With r²SCAN, we obtain for zinc oxalate (C2/m) a formation energy per atom of -1.24 eV atom⁻¹. Experimentally, ZnC2O4 (P21/c) has a formation enthalpy of -984.7 kJ/mol (powder).

Calculations on GdZnSn2 (P4/nmm) with r²SCAN yield a modulus of rigidity of 35 GPa and a tensile modulus of 89 GPa.

Calculations on Na2DyScSe4 (R-3m) with r²SCAN+rVV10 yield an atomic volume of 23.8 Å³/atom.

Calculations on FeCr2O4 (Fd-3m) with r²SCAN yield a maximum local moment m_max of 3.22 μB and a μ_0M_s of 0.32 T. In experiments on it, the saturation moment per atom is 0.1143 μB (powder).